First-principles data

Compound	Space group	System	Functional	Remark	Result	observed
SrHg3Ga	I4mm	-	DFT-r2SCAN	-	energy of formation -0.36 eV/atom	-
Co2Pd2Pt	I4mm	-	EAM (force field)	-	lowest optical phonon at the zone centre (negative if imaginary) 80.06 cm⁻¹	-
PbSnZnSe3	I4mm	at 2 GPa	DFT-HSE06	-	volume 25.1 Å³/atom	-
Co-Ni-Pt compound CoNiPt2	Pmmm	Pmmm configuration, 17% heteroatomic pairs	WC	-	density of states within about 0.4 eV of the Fermi level 1.309 states/eV per atom; spin polarisation near the Fermi level -40.58 %; largest spin moment on one atom 1.885 μB	-
Nb-Mn-Pd compound NbMn3Pd12	P4/mmm	-	SevenNet-0 (machine-learned potential)	-	bulk modulus 122 GPa	-
YSc2InC	P4/mmm	-	MACE-MPA-0 (machine-learned potential)	-	elastic constant C44 57.51 GPa; Poisson's ratio (Hill average) 0.206; longitudinal speed of sound in a polycrystal 5.899 km/s; transverse speed of sound in a polycrystal 3.590 km/s; elastic Debye temperature 432.2 K	-
ZrFeOs2B2	Cmmm	spins parallel	DFT (LDA)	-	density of states within about 0.4 eV of the Fermi level 0.742 states/eV per atom; spin polarisation near the Fermi level -17.78 %; largest spin moment on one atom 1.118 μB	-
La-Pd-Cu-Cd compound LaPdCuCd	R3m	-	DFT-PBEsol	-	energy of formation -0.40 eV/atom	-
sodium tetrafluoroaurate	P4/mmm	-	HSE03	-	calculated band gap 0.00 eV	-
CuAuLi8	I41/a	+1% biaxial strain in the (001) plane, other dimensions held	DFT-HSE06	-	calculated band gap 0.00 eV	-
cesium gold selenide CsAuSe2	P4/mbm	-	TASK	-	mean electron mass 0.68 m_e	-
Co2NiGa	P4/mmm	spins up-down-up-down	DFT-r2SCAN	-	density of states within about 0.4 eV of the Fermi level 1.027 states/eV per atom; largest spin moment on one atom 1.579 μB; energy relative to the parallel start 207.2 meV per Co atom	-
BaFeRhO6	P312	at 4.5 GPa	BLYP	doubtful	net moment 0.12 μB/atom	-
cadmium cyanamide	R-3m	biaxial ε∥ = -1.6%, (0001) plane	vdW-DF-cx	-	volume 12.9 Å³/atom	unstrained CdCN2 (R-3m): volume = 13.10 Å³/atom (diffraction)
rhombohedral lithium niobate	R3c	-	DD-r2SCANH	-	calculated smallest direct gap 5.696 eV	smallest direct gap = 4.3 eV (single crystal, 298 K, direct transition)
Sc-Mn-Sn compound ScMn2Sn2	I4/mmm	-	DFT-r2SCAN	not the ground state	net moment 1.54 μB/atom	-